Task: estimate the PBEsol result for CsNaPb2I6 [No. 123].
Answer: length of lattice vector a 6.240 Å, lattice constant c 12.48 Å, density ρ 4.549 g/cm^3 and mean NN distance 3.366 Å

Task: estimate the r²SCAN result for TiNiSi4 [No. 13].
Answer: near-Fermi-level density of states (DOS, window half-width ≈ 0.4 eV) 0.317 states/eV per atom

Task: estimate the PBE result for CdAs [No. 225].
Answer: density ρ 6.866 g/cm^3, mean NN distance 2.830 Å, length of lattice vector a 5.659 Å and shortest distance between cadmium and a neighbouring atom 2.830 Å
Experiment gives CdAs (orthorhombic, Pbca) a density of 6.63 g/cm³.

Q: What does PBEsol give for PrRu3B2 [No. 191] (-3% biaxial strain in (0001), no Poisson relaxation)?
A: The near-Fermi-level density of states (DOS, window half-width ≈ 0.2 eV) is 1.313 states/eV per atom, the spin polarization near E_F is 8.51 %, the largest on-site spin moment is 0.150 Bohr magnetons, the E_strained − E_unstrained is 82.86 meV atom⁻¹ and the mean in-plane normal stress in the tension-positive convention is -20.62 GPa.

Task: estimate the MACE-MPA-0 (machine-learned potential) result for AgCuNiSn [No. 216].
Answer: V/N 15.6 Å3/atom

Q: What does PET-OMAD-S (machine-learned potential) give for In3GaAl2P6 [No. 156]?
A: The formation energy from the elements is -0.33 eV atom⁻¹.

Task: estimate the LDA result for WMoN2 [No. 25].
Answer: V/N 9.8 Å3/atom

Q: What does SevenNet-l3i5 (machine-learned potential) give for FePt [No. 221] (remark: not the ground state)?
A: The formation energy from the elements is -0.17 eV atom⁻¹.
In the lab, FePt (P4/mmm) shows a formation enthalpy of -45.9 kJ/mol (give or take 0.02).

Q: What does MACE-MPA-0+D3(BJ) (machine-learned potential) give for A-Gd2O3 (under uniaxial strain of -3% in the [11-20] direction, other dimensions fixed)?
A: The E_strained − E_unstrained is 10.77 meV atom⁻¹ and the uniaxial stress σ (positive in tension) is -8.450 GPa.

Q: What does r²SCAN give for ZrTiV4Si12 [P2]?
A: The formation energy from the elements is -0.43 eV atom⁻¹.

Q: What does r2SCAN+rVV10 give for Ge2BiGaTe5 [No. 156] ([1-100] axis strained uniaxially by +1%) (remark: doubtful: the cells may differ in a second way, such as a distortion that only some of them made, so their differences needn't come from the stated change)?
A: The near-Fermi-level density of states (DOS, window half-width ≈ 0.2 eV) is 0.319 states/eV per atom and the E_strained − E_unstrained is -1.871 meV atom⁻¹.

Task: estimate the GW (G0W0 from PBE) result for InScO3 [P3m1] (+2.4% biaxial strain in the (11-20) plane).
Answer: calculated E_g 3.13 eV